DFT results

compound & space group & case & method & remark & calculated direct gap E$_g$,dir [eV] & experiment \\
\hline
Cs$_2$TiBrICl$_4$ & I4mm, #107 & (100) slab, film 3.7 angstroms in thickness & r2SCAN meta-GGA & - & 1.949 & - \\
SiGe$_5$ & I$\bar{4}$m2, #119 & - & DFT (PBE) & - & 0.506 & - \\
BaSeS$_3$ & P2$_1$/m, #11 & - & PBE0@PBE & - & 2.539 & - \\
AlN & Fm$\bar{3}$m, #225 & (110) slab, film 4.3 angstroms in thickness & DFT (PBE) & doubtful: the gap is so narrow that the bands may be crossed or inverted & 0.021 & AlN (F-43m): smallest direct gap = 5.93 eV (film, spectroscopic ellipsometry) \\
BaAgAs & P6$_3$/mmc, #194 & (11$\bar{2}$0) slab, film 9.0 angstroms in thickness & DFT (PBE) & - & 0.419 & - \\
ordered AlP$_{0.6}$As$_{0.4}$ & R3m, #160 & (11$\bar{2}$0) slab, film 3.9 angstroms in thickness & HSEsol & - & 2.898 & - \\
Sn$_4$C$_3$Ge & R3m, #160 & (11$\bar{2}$0) slab, film 7.5 angstroms in thickness & PBE+D3(BJ) & - & 0.476 & - \\
Mg$_2$AsI & R3m, #160 & (11$\bar{2}$0) slab, film 4.5 angstroms in thickness & HSE06@PBE & - & 2.860 & - \\